{"compound": "YPtP", "space_group": "P-6m2, No. 187", "method": "r²SCAN", "thermal expansion coefficient along the a axis at 300 K [ppm/°C]": 7.7, "α_b (300 K) [ppm/°C]": 7.7, "axial thermal expansivity α_c at 300 K [ppm/°C]": 12.0}
{"compound": "trinickel phosphide (Ni3P)", "space_group": "I-4, No. 82", "method": "r²SCAN", "thermal expansion coefficient along the a axis at 300 K [ppm/°C]": 11.5, "α_b (300 K) [ppm/°C]": 11.5, "axial thermal expansivity α_c at 300 K [ppm/°C]": 12.3, "measured": "linear thermal expansion coefficient = 12.65 10⁻⁶/K (300 to 1073 K)"}
{"compound": "scheelite-type LuVO4", "space_group": "I41/a", "method": "r²SCAN", "thermal expansion coefficient along the a axis at 300 K [ppm/°C]": 5.2, "α_b (300 K) [ppm/°C]": 5.2, "axial thermal expansivity α_c at 300 K [ppm/°C]": 9.8, "measured": "LuVO4 (I41/amd): linear thermal expansion coefficient = 3.6 10⁻⁶/K (in the basal plane, 298 to 1273 K, high-temperature powder XRD), linear thermal expansion coefficient = 11.8 10⁻⁶/K (along c, 298 to 1273 K, high-temperature powder XRD)"}
{"compound": "Cu2MgGeSe4", "space_group": "I-42m, No. 121", "method": "r²SCAN", "thermal expansion coefficient along the a axis at 300 K [ppm/°C]": 8.3, "α_b (300 K) [ppm/°C]": 8.3, "axial thermal expansivity α_c at 300 K [ppm/°C]": 10.8}
{"compound": "chalcopyrite MgSiAs2", "space_group": "I-42d", "method": "r²SCAN", "thermal expansion coefficient along the a axis at 300 K [ppm/°C]": 8.9, "α_b (300 K) [ppm/°C]": 8.9, "axial thermal expansivity α_c at 300 K [ppm/°C]": -2.8}
{"compound": "3R-molybdenum sulfide selenide", "space_group": "R3m, No. 160", "method": "r²SCAN+rVV10", "thermal expansion coefficient along the a axis at 300 K [ppm/°C]": 6.4, "α_b (300 K) [ppm/°C]": 6.4, "axial thermal expansivity α_c at 300 K [ppm/°C]": 10.1}
{"compound": "hcp cobalt", "method": "r²SCAN", "thermal expansion coefficient along the a axis at 300 K [ppm/°C]": 12.4, "α_b (300 K) [ppm/°C]": 12.4, "axial thermal expansivity α_c at 300 K [ppm/°C]": 22.0, "measured": "linear thermal expansion coefficient = 12 10⁻⁶/K (hexagonal, in the basal plane, 298 K), linear thermal expansion coefficient = 14 10⁻⁶/K (hcp (A3), along c)"}
{"compound": "Ag3PSe4", "space_group": "Pmn21, No. 31", "method": "r²SCAN", "thermal expansion coefficient along the a axis at 300 K [ppm/°C]": 42.0, "α_b (300 K) [ppm/°C]": -18.8, "axial thermal expansivity α_c at 300 K [ppm/°C]": 46.0}